Computed values

Within DFT (LDA), ordered Ga0.5Al0.5N (R-3m, no. 166) (uniaxial [0001] strain of +0.75%) is found to have a calculated VBM–CBM gap of 1.81 eV.
InGa3NAs3 (Pm, no. 6) (biaxial ε∥ = +1%, (010) plane) was studied in DFT (LDA), where its calculated VBM–CBM gap equals 0.00 eV.
ordered In0.8Ga0.2N (Immm, no. 71) was studied in HISS, where its calculated VBM–CBM gap equals 1.81 eV. Experimentally, In0.8Ga0.2N (alloy, P63mc) has a band gap of 0.98 eV (film, 10 K, photoluminescence).
the calcium indium germanide CaInGe (C2/m, no. 12) was studied in DFT-HSE06, where its calculated VBM–CBM gap equals 0.00 eV.
MgZn8 intermetallic (I4/mmm, no. 139) was studied in HSE12s, where its calculated VBM–CBM gap equals 0.00 eV.
Within DFT-HSE06, m-zirconium(IV) oxide is found to have a calculated VBM–CBM gap of 5.21 eV. Experimentally, it has a band gap of 5.5 eV.
Within DFT-PBEsol, the yttrium indium gallium nitride YInGa2N4 (P3m1, no. 156) is found to have a calculated VBM–CBM gap of 0.77 eV.
Within DFT-HSE06, ordered Sn0.25Ge0.75 (R-3m, no. 166) (+3% [11-20] uniaxial strain, lateral dimensions fixed) is found to have a calculated VBM–CBM gap of 0.00 eV.
the magnesium manganese oxide MgMn2O3 (Immm, no. 71) was studied in DFT-r2SCAN (remark: not the ground state), where its calculated VBM–CBM gap equals 0.51 eV.
Within DD-PBE0, Al6N5P (P31m, no. 157) (biaxial ε∥ = +2.4%, (0001) plane) is found to have a calculated VBM–CBM gap of 4.24 eV.
TiIrRhIn (I-4m2) (+0.5% biaxial strain in the (001) plane) was studied in DFT-HSE06, where its calculated VBM–CBM gap equals 0.00 eV.
Within DFT-HSE06, Ba2OTe (P4/nmm, no. 129) (in the unit cell of Sr2OTe) is found to have a calculated VBM–CBM gap of 2.27 eV. In the lab, unstrained Ba2OTe (P4/nmm) shows an optical gap of 3.0 eV (approximate value).